H₄MnO₂Br₂ (C2/m, no. 12) | r²SCAN (remark: not the ground state) | ρ_calc 3.148 g/cm3 | average distance from each atom to its closest neighbor 1.411 Å | length of lattice vector a 7.769 Å | b 8.879 Å | lattice parameter c 3.885 Å | conventional-cell β 99.18 °; vs measured: density 3.102 g/cm³ (single crystal, 298 K, X-ray density, X-ray Weissenberg)
NbWSe₂Te₂ (P3m1, no. 156), neutral antisite Nb on the Te sublattice (next to 3 Nb), 24-atom supercell, elemental reference states | PET-OMat-S (machine-learned potential) (remark: doubtful: it includes the strain energy of another functional's geometry) | defect formation energy 2.35 eV
wurtzite CdTe(101̄0), 7.9-Å-thick slab | HSE03 | computed bandgap energy 2.01 eV; vs measured: CdTe (P63mc): band gap 1.47 eV (film, UV-Vis absorption)
Ge₅STe₄ (Cm, no. 8) | MACE-MPA-0 (machine-learned potential) | bulk modulus B 30 GPa
BiAu₃(100) (Pmmn, no. 59), 9.3-Å-thick slab | PBE | WF 4.63 eV
ZrHf₂C₃(010) (Immm, no. 71), 6.9-Å-thick slab | PBEsol | WF 3.95 eV
hexagonal La2O3 (P-3m1) | HSE03 | computed bandgap energy 5.10 eV; vs measured: band gap 5.5 eV (optical edge)
Pd₂LaSb₂ (P4/nmm, no. 129), Pb substitutional on Sb (5-fold site), with 25% lead | PBE | electronic density of states near the Fermi level (within about 0.4 eV) 0.466 states/eV per atom
rock-salt TiN(110) (Fm3̄m, no. 225), 7.4-Å-thick slab | PBEsol | electronic density of states near the Fermi level (within about 0.2 eV) 0.499 states/eV per atom
spinel In₂ZnO₄ (Fd3̄m, no. 227) | PBEsol | highest phonon frequency at q = 0 for the cell used in the calculation 574.7 cm^-1
AlCuNi(010) (Cm, no. 8), 5.5-Å-thick slab | r²SCAN (remark: doubtful: it includes the strain energy of another functional's geometry) | specific surface energy 1.81 J/m^2
FeCl3, sheet | PBE (remark: not the ground state) | magnetization M 1.25 μB/atom
SiC (I4̄m2, no. 119), P substitutional on C, 1-in-16 doping, with +1% equibiaxial strain parallel to (001) | PBEsol0 | computed largest gap near E_F 1.514 eV | computed energy of the lowest unoccupied state relative to the highest occupied state 0.000 eV; vs measured: undoped SiC (4H, P63mc): band gap 3.25 eV (indirect)
D022 VNi3 (I4/mmm) | PBE | length of lattice vector a 3.529 Å | lattice parameter c 7.214 Å | ρ_calc 8.391 g/cm3 | average distance from each atom to its closest neighbor 2.496 Å | smallest interatomic separation 2.496 Å; vs measured: a = 3.54, c = 7.22 Å (D0_22)
Ga5N2PSb2 (Cm) | PBE | ρ_calc 5.520 g/cm3 | average distance from each atom to its closest neighbor 2.188 Å | length of lattice vector a 19.71 Å | b 3.733 Å | lattice parameter c 5.540 Å | conventional-cell β 106.0 °
1T-NbS₂ | optB88-vdW | volume 19.7 Å^3/atom
TaNbC2 (C2) | PET-OMat-S (machine-learned potential) | Debye characteristic temperature from elastic data 505.9 K
Sn₂SiGeO₈ (Immm, no. 71) | r²SCAN | electron band mass 0.26 mₑ
WTiCP (P6̄m2, no. 187), neutral C vacancy, 32-atom supercell, elemental reference states | PET-OMAD-S (machine-learned potential) | defect formation energy 1.22 eV
SnMg₄SiO₈ (F4̄3m, no. 216), neutral antisite Sn on the Mg sublattice, 28-atom supercell, elemental reference states | r²SCAN | defect formation energy 6.00 eV
Ti₄C₃N (R3̄m, no. 166), neutral antisite N on the C sublattice (site 1 of 2), 32-atom supercell, elemental reference states | PBEsol (remark: doubtful: it includes the strain energy of another functional's geometry) | defect formation energy -2.05 eV
GaInP₂(100) (Pmn2₁, no. 31), 4.0-Å-thick slab | LDA (remark: doubtful: it includes the strain energy of another functional's geometry) | specific surface energy 0.65 J/m^2
InGaSeTe, sheet | PBE0@PBE (remark: doubtful) | electron affinity χ 3.99 eV
rock-salt NaCl (Fm-3m), (110) surface, 9.9 Å film | HSEsol | ionisation energy 7.21 eV; vs measured: NaCl (Fm-3m): ionisation energy 9 eV
cobalt blue (Al₂CoO₄), neutral O vacancy, 56-atom host supercell | PBE0 | computed largest gap near E_F 3.784 eV | computed energy of the lowest unoccupied state relative to the highest occupied state 3.784 eV | net spin magnetization integrated over the cell 0.000 μB | maximum spin magnetic moment on a single atom 2.536 μB; vs measured: Al2CoO4 (Fd-3m): band gap 3.9 eV (powder, nanostructure, diffuse reflectance)
θ-Al₂O₃(100) (C2/m, no. 12), 11.6-Å-thick slab | MS2 | ionisation energy 7.04 eV
Si₂SnGe (Pmm2, no. 25), neutral antisite Ge on the Sn sublattice (site 2 of 2), 24-atom host supercell | PBEsol | average outward breathing displacement of the defect's nearest neighbours -0.132 Å | displacement d_max of the most displaced host atom 0.139 Å
L12 PtFe₃ (Pm3̄m, no. 221) | PBE | computed bandgap energy 0.00 eV
BaCu2Ga (R-3m), (11-20) surface, 8.7 Å film | PBE | specific surface energy 0.74 J/m^2
Al₃GaTi₄ (Pmmm, no. 47), Nb substitutional on Ti, on 1 of 16 sublattice sites | AM05 | electronic density of states near the Fermi level (within about 0.4 eV) 0.843 states/eV per atom
O3-type CoNaO₂, Cl substitutional on O, with 25% chlorine | PBE (remark: doubtful: the run may have ended in a false, metastable or unconverged electronic or spin state) | length of lattice vector a 3.164 Å | lattice parameter c 17.24 Å | mean dopant–neighbour distance over the 3 closest atoms 2.572 Å | relative change in volume per atom 28.33 %
CsICl₂ (R3̄m, no. 166), Te substitutional on I, on 1 of 8 sublattice sites | PBE0 | computed energy of the lowest unoccupied state relative to the highest occupied state 1.733 eV | net spin magnetization integrated over the cell 1 μB | maximum spin magnetic moment on a single atom 0.460 μB